First-principles data

SCAN run on Pt2Ir2GeSi3 (Pm, monoclinic), at the lattice parameters of Pt2Ni2GeSi3 finished: density of electronic states g(E) within roughly 0.2 eV on either side of the Fermi level = 0.146 states/eV per atom
PET-MAD-S 1.6 (machine-learned potential) run on α-Ta2C (P-3m1, trigonal), -2.4% equibiaxial strain in (0001) finished: volume = 13 Å³ per atom; vs experiment: unstrained Ta2C (P-3m1): volume 13.77 Å³/atom (293 K, diffraction)
MS2 run on BAl2Sb2As (P3m1) finished: density of electronic states g(E) within roughly 0.2 eV on either side of the Fermi level = 0.083 states/eV per atom
DFT (PBEsol) run on CuPt-ordered Ga2PAs, +1% equibiaxial strain in (0001) finished: length of lattice vector a = 3.961 Å, c = 19.14 Å, ρ_calc = 4.700 g/cm3, mean distance to the closest neighbouring atom = 2.388 Å, shortest center-to-vertex distance in the Ga coordination polyhedron = 2.356 Å, maximum first-shell Ga–neighbour separation r_max = 2.450 Å
DFT (PBE) run on fluorite-type CoSi2 (Fm-3m, cubic) finished: C44 = 84.86 GPa; vs experiment: C44 84 GPa (single crystal, 298 K, ultrasonic)
SCAN run on Cu2CoSnS4 (Fmm2, orthorhombic) finished: maximum site-projected spin moment = 2.205 μ_B
DFT (PBE) run on Lu5Cr2In2Al2 (Pbam, orthorhombic) finished: maximum site-projected spin moment = 2.950 μ_B
DFT (PBE) run on NaTcO4 (I41/a, tetragonal), under an applied pressure of 3 GPa finished: volume = 14 Å³ per atom
DFT (PBE) run on In2GaAlN4 (I-4, tetragonal) finished: volume = 13 Å³ per atom
rev-vdW-DF2 run on HfSi2 (Fm-3m) finished: density of electronic states g(E) within roughly 0.2 eV on either side of the Fermi level = 0.766 states/eV per atom, mean Fermi velocity ⟨v_F⟩ = 4.316 10⁵ m/s, E − E(Cmcm) = 816.7 meV per atom
PET-OMAD-S (machine-learned potential) run on Li2MgSb (P4/mmm) (remark: without LO-TO splitting) finished: top zone-centre optical mode = 314 1/cm
PET-MAD-S 1.6+D3(BJ) (machine-learned potential) run on SnSe2 (Ibam, orthorhombic) finished: volume = 32 Å³ per atom; vs experiment: SnSe2 (P-3m1): volume 25.73 Å³/atom (diffraction)